{"compound": "ordered Sn₀.₂Ge₀.₈", "space_group": "#12", "system": "aluminum substituting for tin (Al(Sn)), 1 out of 6", "method": "DFT (PBEsol)", "density of states within about 0.4 eV of the Fermi level [states/eV per atom]": 0.106}
{"compound": "FePd₂Ni₆", "space_group": "#12", "system": "(0 1 0) facet, film 5.3 angstroms in thickness", "method": "r2SCAN meta-GGA", "work function [eV]": 4.73}
{"compound": "Ba₂S", "space_group": "#129", "system": "neutral interstitial barium (Baᵢ), S-rich environment, 24 atoms per supercell", "method": "DFT-LDA", "remark": "doubtful: it includes the strain energy of another functional's geometry", "formation energy [eV]": 3.51}
{"compound": "MgCdSSe", "space_group": "#156", "system": "antimony substituting for sulfur (Sb(S)) (next to 3 Cd and 1 Mg), 1 out of 8", "method": "DFT-LDA", "remark": "doubtful: the moment doesn't fit the electron count, so bands are partly filled on this k-mesh", "calculated widest gap near the Fermi level [eV]": 0.477, "calculated gap between filled and empty levels [eV]": 0.000}
{"compound": "TiRhCuAl", "space_group": "#216", "method": "rev-vdW-DF2", "density of states within about 0.4 eV of the Fermi level [states/eV per atom]": 0.703}
{"compound": "InAl₄P₂As₃", "space_group": "#8", "system": "neutral phosphorus-site vacancy (V(P)) (next to 2 Al and 2 In), 30 atoms per supercell, pure elements as reference", "method": "DFT (PBEsol)", "formation energy [eV]": 3.14}
{"compound": "K₃ZrNb₂O₉", "space_group": "#164", "system": "antimony substituting for niobium (Sb(Nb)), 1 out of 6", "method": "r2SCAN meta-GGA", "lattice constant a [Å]": 5.734, "lattice constant c [Å]": 7.029, "mean distance from the doped site to its 6 nearest neighbours [Å]": 1.988, "change in volume per atom [%]": -0.265}
{"compound": "Cu₂ZnGeS₂Te₂", "space_group": "#42", "method": "r²SCAN-L", "volume [Å³ per atom]": 22.8}
{"compound": "FeTi2O5", "space_group": "Cmcm", "system": "neutral Fe vacancy, 48-atom cell, from the pure elements", "method": "r²SCAN+rVV10", "formation energy [eV]": 0.70}
{"compound": "FrLiHgSe₂", "space_group": "#119", "system": "sulfur substituting for selenium (S(Se)), 1 out of 10", "method": "HSE06 hybrid DFT", "calculated widest gap near the Fermi level [eV]": 1.641, "calculated gap between filled and empty levels [eV]": 1.641}
{"compound": "Ag₂CdSiS₄", "space_group": "#121", "method": "HSE12", "calculated smallest direct gap [eV]": 2.601, "expt.": "Ag2CdSiS4 (Pmn21): band gap = 2.56 eV (powder, diffuse reflectance)"}
{"compound": "K₂MnCl₄Br₂", "space_group": "#139", "system": "(1 0 1) facet, film 17.0 angstroms in thickness", "method": "HSE06 hybrid DFT", "largest spin moment on one atom [μB]": 3.328}